Simulation summary

With GGA-PBEsol, we obtain for LiCa2Pd2 (Immm) a phonon-limited resistivity at 300 K along the best direction of 4.52 μΩ cm, a ratio of the highest to the lowest resistivity by direction of 1.95, a phonon-limited resistivity at 77 K by Ziman's formula of 1.13 μΩ cm, a rise of the phonon-limited resistivity with temperature at 300 K of 0.361 % per K, a Drude lifetime of the electrons at 300 K of 31.5 fs and a plasma energy in PBEsol of 4.92 eV.
Calculations on NaLiWO4 (Cmcm) with r2SCAN meta-GGA yield an electronic permittivity of 2.76, a lowest optical vibration of -146 cm⁻¹ and a highest vibration at Γ, with the longitudinal shift of 977 cm⁻¹.
Calculations on BiAuO2 (C2/c) with r²SCAN+D4 yield a lowest optical vibration at Γ of 52 cm⁻¹ and a highest vibration at Γ, with the longitudinal shift of 639 cm⁻¹.
Calculations on Rb2CuGaF6 (Fm-3m) with the Bethe-Salpeter equation (on r²SCAN's bands) yield a binding energy of the lowest singlet exciton by the Bethe-Salpeter equation of 2.068 eV, a height of the first bright exciton above the lowest singlet of 1898 meV and a height of the lowest singlet exciton above the lowest triplet of 406.0 meV.
With r²SCAN+rVV10, we obtain for Li2AlCl5 (P21) a volume of 23.7 Å³ per atom.
Calculations on Ac2Zr3O9 (Pmma) with r2SCAN meta-GGA yield a static permittivity of 34.4.
Calculations on RhBeB (Pmn21) with r2SCAN meta-GGA yield a calculated band gap of 0.00 eV.
Calculations on CaBeC (P21/c) with r²SCAN+rVV10 yield a calculated least direct gap of 0.45 eV.
Calculations on Cu4PS (R-3m) with r2SCAN meta-GGA yield a net moment of 0.00 μB per atom.
With r2SCAN meta-GGA, we obtain for thallium indium disulfide (TlInS2) (R-3m) a volume of 24.2 Å³ per atom. Experimentally, it has a volume of 23.39 Å³/atom (diffraction).
With GGA-PBEsol, we obtain for KCu2Se2 (I4/mmm) a resistivity at 300 K of 49.7 μΩ cm.
With r2SCAN meta-GGA, we obtain for LiCaCeIr3 (R3m) a net moment of 0.00 μB per atom.
Calculations on BaAgAuSb2 (P4/nmm) with r2SCAN meta-GGA yield an energy of formation of -0.59 eV per atom.
Calculations on NaMgHgBi (F-43m) with PBEsol, Reuss's bound at 300 K yield a Reuss bulk modulus at 300 K by PBEsol of 34 GPa.
With G₀W₀@r²SCAN (with r²SCAN's spin-orbit coupling added), we obtain for BaS2 (I4/mcm) a calculated least direct gap by G0W0 with spin-orbit coupling of 3.28 eV and a calculated excess of the least direct gap over the band gap by G0W0 with spin-orbit coupling of 0.33 eV.
Calculations on beta-palladium hydride with r2SCAN meta-GGA yield a density of 10.34 g/cm³, an energy above competing phases of 51 meV/atom, a cohesive energy of 3.28 eV/atom and a states at Fermi level of 0.22 per eV per atom. When PdH (Fm-3m) is measured, the cohesive energy is 3.29 eV per atom.
With a calculation of effective masses (r²SCAN on HSE06's structure, without spin-orbit coupling), we obtain for Ca6Ge2Se3S5 (R3m) a mean hole mass of 0.23 mₑ, a density-of-states mass of the electrons of 0.24 mₑ, an electron mass in the lightest direction of 0.18 mₑ, an electron mass in the heaviest direction of 0.31 mₑ, an electrons' distance to the next band at their edge of 0.47 eV and a density-of-states mass of the holes of 0.22 mₑ.
With r²SCAN+rVV10, we obtain for defect stannite cadmium indium telluride a lowest optical vibration at Γ of 44 cm⁻¹ and a top vibration frequency of 193 cm⁻¹.
Calculations on PtAsS (P213) with r²SCAN, from the optical spectrum yield a plasma energy of the free electrons of 3.15 eV.
Calculations on RaAc2Sn3O10 (P4/mmm) with r2SCAN meta-GGA yield a mean electron mass of 0.27 electron masses.
With r2SCAN meta-GGA, we obtain for hafnium molybdate (HfMo2O8) (P4/nnc) an electronic permittivity of 3.88, a lowest optical vibration at Γ of 101 cm⁻¹ and a highest vibration at Γ, with the longitudinal shift of 992 cm⁻¹.
Calculations on RbNaBaH4 (I4mm) with r2SCAN meta-GGA yield an energy of formation of -0.43 eV per atom.
With r²SCAN+rVV10, we obtain for CsCuMgS2 (I-4m2) a lowest optical vibration of 65 cm⁻¹, a highest vibration at Γ, with the longitudinal shift of 398 cm⁻¹ and a frequency of Cu in step with its own copies of 101 cm⁻¹.
Calculations on NdRh2BeB (F222) with r2SCAN meta-GGA (remark: 4f levels left out) yield a calculated band gap of 0.00 eV.